Calculated properties

Crystal & Symmetry & Case & Method & Remark & Atomic volume [Å^3/atom] & measured \\
\hline
NbTaW$_{6}$ & P4/mmm, no. 123 & +2% equibiaxial strain in (001) & PET-MAD-S 1.6 (machine-learned potential) & - & 16.8 & - \\
AsGa$_{4}$NP$_{2}$ & P3m1, no. 156 & 40% unlike-species pairs, P3m1 ordering & PBEsol & - & 18.5 & - \\
PdAg & Pmmn & - & r2SCAN & - & 16.0 & - \\
CaCu$_{2}$In$_{2}$S$_{5}$ & P1, no. 1 & - & r2SCAN & - & 22.9 & - \\
Hg$_{3}$MgSe$_{4}$ & Pc, no. 7 & - & BEEF-vdW & - & 30.7 & - \\
Bi$_{3}$Cd$_{2}$MnS$_{6}$ & C2/m, no. 12 & - & MACE-MPA-0 (machine-learned potential) & not the ground state & 25.7 & - \\
Al5NAs2Sb2 & Cm & at 1 GPa & SevenNet-l3i5 (machine-learned potential) & - & 23.1 & - \\
Cu$_{2}$LaSi & Cmcm, no. 63 & - & r2SCAN & - & 18.4 & - \\
C$_{3}$Mo$_{4}$ & R$\bar{3}$m, no. 166 & - & HSE06 & - & 11.2 & - \\
C$_{5}$H$_{4}$N$_{2}$O$_{2}$ & P2$_{1}$/m, no. 11 & pressurized to 1 GPa & r2SCAN+D3(BJ) & - & 9.0 & C5H4N2O2 (P21/m) at ambient pressure: volume 10.17 Å³/atom (293 K, diffraction) \\
C$_{12}$H$_{14}$N$_{2}$O$_{2}$Se$_{4}$ & P2$_{1}$/c, no. 14 & - & HSE06+D3 & - & 12.0 & - \\
Au$_{2}$FeIn & Pmmm, no. 47 & - & PET-OMat-S (machine-learned potential) & - & 17.6 & - \\
HgLi$_{2}$Se$_{4}$Si & I$\bar{4}$2m, no. 121 & - & PBEsol & - & 23.5 & - \\
HfZrB & P2/m & -1.6% biaxial strain in the (001) plane & r2SCAN & - & 16.2 & - \\
Pb$_{4}$SSe$_{2}$Te & R3m, no. 160 & 10% unlike-species pairs, R3m ordering & HSE06 & - & 29.9 & - \\
C$_{7}$H$_{4}$Cl$_{2}$O & P2$_{1}$, no. 4 & pressurized to 4 GPa & rVV10 & - & 10.3 & C7H4Cl2O (P21) at ambient pressure: volume 12.56 Å³/atom (120 K, diffraction) \\